First-principles data

Calculations on Mg2LaAu4Zn (space group R-3m) with DFT (r2SCAN) yield a lattice parameter a of 4.529 Å, a unit-cell parameter c of 27.19 Å, a density ρ of 10.73 g/cc, an average distance from each atom to its closest neighbor of 2.795 Å and a shortest interatomic contact of 2.712 Å.
With DFT (r2SCAN), we obtain for a Rh substitutional on W in alpha-WO3 (space group No. 130) (with 25% rhodium) a lattice parameter a of 5.182 Å, a unit-cell parameter c of 7.877 Å, a mean distance between the dopant and its 5 nearest neighbours of 1.883 Å and a ΔV_atom/V_atom of -2.330 %.
With DFT (r2SCAN), we obtain for an Ag substitutional on Zn in wurtzite ZnTe (space group No. 186) (1 out of 18) a lattice parameter a of 4.316 Å, a unit-cell parameter c of 7.117 Å, a mean distance between the dopant and its 4 nearest neighbours of 2.738 Å and a ΔV_atom/V_atom of 0.393 %.
With r2SCAN+D3(BJ), we obtain for Hf2TaSSe5 (space group No. 8) a lattice parameter a of 13.88 Å, a b lattice parameter of 3.627 Å, a unit-cell parameter c of 8.824 Å, a density ρ of 7.558 g/cc, an average distance from each atom to its closest neighbor of 2.582 Å and an angle between the a and c axes of the conventional cell of 107.3 deg.
With DFT (r2SCAN), we obtain for ordered Ga0.8Al0.2N (space group No. 44) a lattice parameter a of 3.163 Å, a b lattice parameter of 15.82 Å and a unit-cell parameter c of 4.470 Å.
Calculations on a Cl substitutional on O in ScCuOS (space group No. 166) (1 out of 8) with DFT (r2SCAN) yield a lattice parameter a of 3.688 Å, a unit-cell parameter c of 28.89 Å, a mean distance between the dopant and its 4 nearest neighbours of 2.503 Å and a ΔV_atom/V_atom of 4.253 %.
With DFT (r2SCAN), we obtain for MnSnSb2O8 (space group No. 65) (remark: not the ground state) a lattice parameter a of 6.581 Å, a b lattice parameter of 6.852 Å and a unit-cell parameter c of 6.320 Å.
Calculations on a Pt substitutional on Au in TiAu2Cu (space group No. 123) (1 out of 16) with DFT (r2SCAN) (remark: doubtful: the cells may differ in a second way, such as a distortion that only some of them made, so their differences needn't come from the stated change) yield a lattice parameter a of 3.088 Å, a unit-cell parameter c of 6.568 Å, a mean distance between the dopant and its 13 nearest neighbours of 2.836 Å and a ΔV_atom/V_atom of -0.248 %.
With DFT (r2SCAN), we obtain for a Hf substitutional on Mo in layered hexagonal MgMoN2 (1 out of 8) a lattice parameter a of 2.942 Å, a unit-cell parameter c of 10.50 Å, a mean distance between the dopant and its 6 nearest neighbours of 2.170 Å and a ΔV_atom/V_atom of 1.982 %.
Calculations on a Ta substitutional on Al (site 2 of 2) in D022 NbAl3 (space group No. 139) (1 out of 27) with DFT (r2SCAN) yield a lattice parameter a of 3.855 Å, a unit-cell parameter c of 8.585 Å, a mean distance between the dopant and its 12 nearest neighbours of 2.833 Å and a ΔV_atom/V_atom of 1.188 %.
With DFT (r2SCAN), we obtain for W substituting for Si in Co3Si (space group P63/mmc) (1 in 6) a lattice parameter a of 4.925 Å, a unit-cell parameter c of 3.938 Å, a mean distance between the dopant and its 12 nearest neighbours of 2.479 Å and a ΔV_atom/V_atom of 2.113 %.
In the lab, RbSb (P212121) shows a = 7.197, b = 7.315, c = 12.815 Å (diffraction, on the paper's own axes) and a density of 4.08 g/cm³ (X-ray). With hybrid DFT (HSE06), we obtain for RbSb (space group No. 19) a lattice parameter a of 7.249 Å, a b lattice parameter of 7.476 Å, a unit-cell parameter c of 12.94 Å, a density ρ of 3.926 g/cc, an average distance from each atom to its closest neighbor of 3.272 Å and a shortest interatomic contact of 2.854 Å.
With DFT (r2SCAN), we obtain for a Mn substitutional on Rh in CrRh2Se4 (space group No. 2) (1 out of 8) a lattice parameter a of 3.673 Å, a b lattice parameter of 6.480 Å, a unit-cell parameter c of 6.723 Å, a mean distance between the dopant and its 7 nearest neighbours of 2.675 Å and a ΔV_atom/V_atom of 0.444 %.
With DFT (r2SCAN), we obtain for a Mo substitutional on Ta in TaCo7 (space group No. 225) (1 out of 4) a lattice parameter a of 7.150 Å, a mean distance between the dopant and its 12 nearest neighbours of 2.503 Å and a ΔV_atom/V_atom of -0.750 %.
With DFT (r2SCAN), we obtain for a Mo substitutional on Ta in TiTaNbRh (space group No. 216) (1 out of 8) a lattice parameter a of 6.361 Å, a mean distance between the dopant and its 8 nearest neighbours of 2.741 Å and a ΔV_atom/V_atom of -0.407 %.
With DFT (PBEsol), we obtain for Zn substituting for Co (next to 11 Co and 1 Ga) in Co8Ga (space group I4/mmm) (6.25% Zn) a lattice parameter a of 7.469 Å, a unit-cell parameter c of 3.476 Å, a mean distance between the dopant and its 12 nearest neighbours of 2.495 Å and a ΔV_atom/V_atom of 1.096 %.
Calculations on Hg2TeBr3 (space group No. 14) with r2SCAN+D3(BJ) yield a lattice parameter a of 7.559 Å, a b lattice parameter of 10.01 Å and a unit-cell parameter c of 11.66 Å.
Calculations on a La substitutional on Y in YRu2GeC (space group No. 63) (with 16.7% lanthanum) with DFT (r2SCAN) yield a lattice parameter a of 3.900 Å, a b lattice parameter of 11.10 Å, a unit-cell parameter c of 7.268 Å, a mean distance between the dopant and its 4 nearest neighbours of 2.786 Å and a ΔV_atom/V_atom of 1.139 %.
With DFT (r2SCAN), we obtain for an O substitutional on N (site 3 of 3) in TaNbCN (space group No. 156) (1 out of 12) a lattice parameter a of 3.023 Å, a unit-cell parameter c of 16.52 Å, a mean distance between the dopant and its 6 nearest neighbours of 2.276 Å and a ΔV_atom/V_atom of 0.153 %.
Calculations on a Na substitutional on Sr in perovskite SrSnO3 (space group No. 62) (1 out of 8) with DFT (r2SCAN) yield a lattice parameter a of 5.717 Å, a b lattice parameter of 8.078 Å, a unit-cell parameter c of 5.716 Å, a mean distance between the dopant and its 8 nearest neighbours of 2.749 Å and a ΔV_atom/V_atom of -0.422 %.
With DFT (r2SCAN), we obtain for CrSi2 (space group No. 70) a lattice parameter a of 4.350 Å, a b lattice parameter of 7.592 Å and a unit-cell parameter c of 8.413 Å.
With DFT (r2SCAN), we obtain for CdGePAs (space group No. 9) a lattice parameter a of 8.303 Å, a b lattice parameter of 8.310 Å and a unit-cell parameter c of 6.867 Å.
Calculations on In7P4As3 (space group No. 8) with DFT (r2SCAN) yield a lattice parameter a of 18.46 Å, a b lattice parameter of 4.239 Å and a unit-cell parameter c of 10.37 Å.
Calculations on a Sn substitutional on Al in W6IrAl (space group No. 200) (1 out of 4) with DFT (r2SCAN) yield a lattice parameter a of 5.006 Å, a mean distance between the dopant and its 12 nearest neighbours of 2.855 Å and a ΔV_atom/V_atom of 1.008 %.
With DFT (r2SCAN), we obtain for InGa3P3As (space group No. 38) a lattice parameter a of 3.969 Å, a b lattice parameter of 7.951 Å and a unit-cell parameter c of 11.26 Å.
Calculations on Zr substituting for V in TaVGe (space group Pnma) (25% Zr) with DFT (r2SCAN) yield a lattice parameter a of 6.700 Å, a b lattice parameter of 3.477 Å, a unit-cell parameter c of 8.224 Å, a mean distance between the dopant and its 6 nearest neighbours of 2.684 Å and a ΔV_atom/V_atom of 5.499 %.
With DFT (r2SCAN), we obtain for a Cr substitutional on Al in CuAlTe2 (space group No. 122) (1 out of 8) a lattice parameter a of 6.053 Å, a unit-cell parameter c of 11.97 Å, a mean distance between the dopant and its 4 nearest neighbours of 2.664 Å and a ΔV_atom/V_atom of 0.087 %.
Calculations on a Mg substitutional on Cu (site 1 of 2) in BaCu3O4 (space group No. 65) (1 out of 12) with DFT (PBEsol) yield a lattice parameter a of 5.512 Å, a b lattice parameter of 10.94 Å, a unit-cell parameter c of 3.911 Å, a mean distance between the dopant and its 4 nearest neighbours of 1.963 Å and a ΔV_atom/V_atom of 0.190 %.
Calculations on Nb substituting for Sc (16-fold site) in Sc3Pt7Si4 (space group P-1) (1 in 6) with DFT (r2SCAN) yield a lattice parameter a of 3.935 Å, a b lattice parameter of 7.710 Å, a unit-cell parameter c of 8.081 Å, a mean distance between the dopant and its 16 nearest neighbours of 3.119 Å and a ΔV_atom/V_atom of -1.031 %.
Calculations on MgRh6Si4 (space group P-6m2) with DFT (r2SCAN) yield a lattice parameter a of 6.987 Å and a unit-cell parameter c of 3.649 Å.
Calculations on ordered ZrSb0.5P0.5 (space group No. 194) with DFT (r2SCAN) yield a lattice parameter a of 3.845 Å and a unit-cell parameter c of 13.31 Å.
With DFT (r2SCAN), we obtain for a Pt substitutional on Si in stannite-type Cu2HgSiTe4 (1 out of 5) a lattice parameter a of 6.107 Å, a unit-cell parameter c of 11.98 Å, a mean distance between the dopant and its 4 nearest neighbours of 2.594 Å and a ΔV_atom/V_atom of -0.294 %.